r2SCAN+SOC run on InB4N4P (R3m) finished: electronic density of states near the Fermi level (within about 0.4 eV) = 0.124 states/eV per atom
DFT (r2SCAN) run on Ga2SeTe2 (010) (Cc), t_film = 10.5 Å finished: E_vac − E_VBM = 5.3 eV
r2SCAN+D3(BJ)-ATM run on Hf5MoRu4 (110) (P4/mmm), t_film = 4.5 Å (remark: doubtful: it includes the strain energy of another functional's geometry) finished: γ_surf = 2.5 J/m2
DFT (r2SCAN) run on Ba2MgAl2As4 (C2/m), neutral As vacancy (3-fold site), 36-atom cell finished: theoretical largest energy gap near the Fermi level = 0.451 eV, theoretical HOMO-LUMO energy gap ΔE_HL = 0.000 eV
sX-LDA run on Na2CdSnS4 (I-4), (100) surface, 12.9 Å film finished: theoretical direct gap E_g,dir = 2.466 eV
PBE0 run on Pb8S7Se (Cmmm) finished: theoretical largest energy gap near the Fermi level = 1.265 eV, theoretical HOMO-LUMO energy gap ΔE_HL = 1.265 eV
rVV10 run on Mo2V2Se7Te (Cm), neutral H interstitial, 24-atom cell finished: largest displacement of a host atom = 0.090 angstrom
DFT (PBEsol) run on FrAgSnF6 (P312) finished: formation energy = -2.3 eV per atom
DFT (PBEsol) run on TiPdSi (P-62m) finished: V/N = 15 Å³ per atom
WC run on wolframite-type MgWO4 (P2/c) finished: theoretical band gap = 3.3 eV [experiment: optical gap 4.17 eV (at an unstated temperature, by ultraviolet–visible spectroscopy, on a sample made by solid-state reaction)]
DFT (LDA) run on Zn3CdHg2S6 (P1) finished: electron effective mass m* = 0.08 mₑ
DFT (r2SCAN) run on Cu3SbSe4 (I-42m), Rh_Sb, on 1 of 4 sublattice sites finished: electronic density of states near the Fermi level (within about 0.4 eV) = 0.364 states/eV per atom
PBEsol+DMFT run on SrLaCoH6 (F-43m), neutral La vacancy, 36-atom cell finished: largest screened d-shell local moment in the paramagnetic phase = 0.307 Bohr magnetons, instantaneous d-shell moment (maximum over sites) = 1.292 Bohr magnetons
DD-r2SCANH run on ScAuO3 (Cmmm), neutral V_Sc, periodic cell with 30 atoms (remark: doubtful) finished: theoretical largest energy gap near the Fermi level = 0.986 eV
optB88-vdW run on BaAg, (010) thin film, ~10 Å thick, outermost Ag replaced by Cu finished: electron work function = 1.5 eV
hybrid DFT (HSE06) run on Cs2CaZn2Se2S2 (C2/m) finished: VRH shear modulus G = 16.47 GPa, polycrystalline Young's modulus (Hill) = 40.77 GPa, mixing energy relative to Cs2CaZn2S4 and Cs2CaZn2Se4 in the C2/m structure = 12.73 meV per atom, ν (Hill average) = 0.238, polycrystalline longitudinal sound velocity = 3.358 km/s, transverse elastic wave velocity in the polycrystal = 1.970 km/s
hybrid DFT (HSE06) run on NbPtCu (P-6m2), (11-20) surface, 6.5 Å film (remark: doubtful: it includes the strain energy of another functional's geometry) finished: γ_surf = 2.3 J/m2
BEEF-vdW run on Zr2Ta2Rh (110) (I4/mmm), t_film = 4.7 Å finished: electron work function = 4.3 eV
DFT (r2SCAN) run on SrZnGa (Imm2) finished: formation energy = -0.4 eV per atom
hybrid DFT (HSE06) run on GeSi2N4 (P2_1/m), Sn_Si (site 1 of 2), on 1 of 8 sublattice sites finished: theoretical largest energy gap near the Fermi level = 4.716 eV, theoretical HOMO-LUMO energy gap ΔE_HL = 4.716 eV
DFT (PBEsol) run on Sc5MnCu4 (110) (P4/mmm), t_film = 9.0 Å finished: electronic density of states near the Fermi level (within about 0.2 eV) = 0.959 states/eV per atom, spin polarisation near the Fermi level = -10.68 %, highest spin magnetic moment among all atomic sites = 2.702 Bohr magnetons
DFT (r2SCAN) run on cementite-type Cr3C (001), t_film = 11.2 Å finished: γ_surf = 3.0 J/m2
DFT (PBEsol) run on Nb4W3Mo4 (110) (C2/m), t_film = 8.9 Å finished: γ_surf = 3.2 J/m2
hybrid DFT (HSE06) run on Ti16Al15Ge (I4/mmm) finished: electronic density of states near the Fermi level (within about 0.4 eV) = 0.559 states/eV per atom